First-principles data

Ba2HfPbO6 [P4/mmm], -1.2% uniaxial strain along [001] by r²SCAN+SOC (remark: doubtful) → hole effective mass mh* harmonically averaged over directions 0.567 m0
In2GaP3 [P3m1] by MACE-MPA-0 (machine-learned potential) → V/N 24.8 Å³ per atom
CaCu5-type LaCo5 [P6/mmm], +1.6% isotropic strain within the (11-20) plane by GGA-PBEsol → V/N 13.9 Å³ per atom [measured: unstrained LaCo5 (P6/mmm): volume = 14.96 Å³/atom (diffraction)]
RuCoSn2 [P6/mmm] by MACE-MPA-0 (machine-learned potential) → VRH shear modulus G 56.87 GPa, VRH-averaged elastic modulus E 150.1 GPa, second-order elastic constant C11 214.1 GPa, second-order elastic constant C12 127.4 GPa, second-order elastic constant C13 76.04 GPa, second-order elastic constant C33 259.1 GPa
InSbNP [P3m1] by PBE+D3(BJ) → V/N 22.5 Å³ per atom
GdTl3 [Pm-3m] by PET-OMat-S (machine-learned potential) → V/N 27.9 Å³ per atom [measured: volume = 25.79 Å³/atom (diffraction)]
RuTiS4 [Cmmm], pressure: 7.5 GPa by GGA-PBEsol → unit-cell parameter a 7.688 angstrom, lattice constant b 7.736 angstrom, unit-cell edge length c 3.422 angstrom, density 4.523 g/cm^3, average nearest-neighbour interatomic distance 2.289 angstrom, shortest Ru–neighbor distance in the first coordination shell 2.274 angstrom
Nb4CN3 [R-3m] by PET-OMAD-S (machine-learned potential) → E_form -1.08 eV per atom
VSi3 [Pm-3n], on the lattice of VGe3 by r²SCAN → magnetization M 0.40 μ_B/atom
dirubidium sulfide [Pnma] by LDA → calculated lowest direct bandgap 1.847 eV
ordered GeS0.25Se0.25Te0.5, freestanding sheet, in-plane strain: +2%, biaxial by LDA → effective mass of electrons 0.19 m0
LuPt2Si2 [I4/mmm] by GGA-PBEsol → E_form -1.00 eV per atom
SnSTe [R3m] by GGA-PBE → electronic DOS in a window of about ±0.2 eV centered on the Fermi energy 0.617 states/eV per atom, average Fermi velocity 6.349 10⁵ m/s
ordered Ba0.5Sr0.5ZrO3 [I-42m] by rigid-ion Morse (force field) → VRH shear modulus G 97.78 GPa, VRH-averaged elastic modulus E 243.2 GPa, second-order elastic constant C11 252.8 GPa, second-order elastic constant C12 99.68 GPa, second-order elastic constant C13 87.90 GPa, second-order elastic constant C33 387.3 GPa
Pb2SnS3 [P-3m1] by GGA-PBEsol → bulk modulus 60 GPa
germanium(II) selenide [F-43m] by GGA-PBE (remark: doubtful: it includes the strain energy of another functional's geometry) → E_form 0.01 eV per atom [measured: GeSe (Pnma): formation enthalpy = -50.3 kJ/mol (298.15 K)]
BiGaSb2Te6 [R3m], on the lattice of BiInSb2Te6 by r²SCAN+rVV10 → electronic DOS in a window of about ±0.2 eV centered on the Fermi energy 0.101 states/eV per atom
GdZnPO [R-3m] by GGA-PBE → magnetization M 1.75 μ_B/atom
Co4Hf4Si7 [I4/mmm], (001)-plane biaxial strain: +3%, cell clamped out of plane by SevenNet-0 (machine-learned potential) → elastic strain energy 32.27 meV atom⁻¹, average in-plane stress (tensile positive) 11.43 GPa
LiCuO [I4/mmm], sheared by +1.12% between the [110] and [001] axes by PBEsol+D3(BJ) → calculated electronic band gap 1.29 eV
SiCl3 [C2/m], +6.75% shear strain between [010] and [100] by rev-vdW-DF2 → elastic strain energy 2.615 meV atom⁻¹, shear stress 0.438 GPa
RhCo3Ni4Al8 [P4/mmm], uniaxial [001] strain of -1.2% by LDA → electronic DOS in a window of about ±0.4 eV centered on the Fermi energy 0.506 states/eV per atom, elastic strain energy 0.581 meV atom⁻¹, uniaxial stress σ (positive in tension) -1.223 GPa
thallous bromide, freestanding sheet, in-plane strain: +0.8%, biaxial by LDA → calculated electronic band gap 2.81 eV
Ca2SnTiO6 [Amm2] by GGA-PBE (remark: without LO-TO splitting) → top zone-centre optical mode 759 cm⁻¹